{"formula": "SmZrO2N", "sg": "Pmn2_1", "xc": "r²SCAN", "remark": "4f levels left out", "calculated E_g [eV]": 2.99}
{"formula": "pentavanadium octasulfide", "sg": "C2/m", "xc": "HSE", "calculated E_g [eV]": 0.98}
{"formula": "chalcopyrite cadmium tin phosphide", "xc": "DD-RSH-CAM with spin-orbit coupling", "calculated E_g [eV]": 1.21, "lab value": "band gap = 1.17 eV"}
{"formula": "GeAs", "sg": "P63/mmc", "xc": "HSE", "calculated E_g [eV]": 0.60, "lab value": "GeAs (monoclinic layered, C2/m): band gap = 0.8 eV (single crystal, 77 K, scanning tunnelling spectroscopy)"}
{"formula": "scandium niobium fluoride Sc4Nb4F27", "sg": "P-1", "xc": "HSE", "calculated E_g [eV]": 0.73}
{"formula": "In3GaGe10N16", "sg": "P1", "xc": "r²SCAN", "calculated E_g [eV]": 1.53}
{"formula": "NaHoGe2Te4", "sg": "Pbam", "xc": "HSE", "remark": "4f levels left out", "calculated E_g [eV]": 1.17}
{"formula": "thulium(III) iodide", "sg": "Cmcm", "xc": "HSE", "remark": "4f levels left out", "calculated E_g [eV]": 2.78}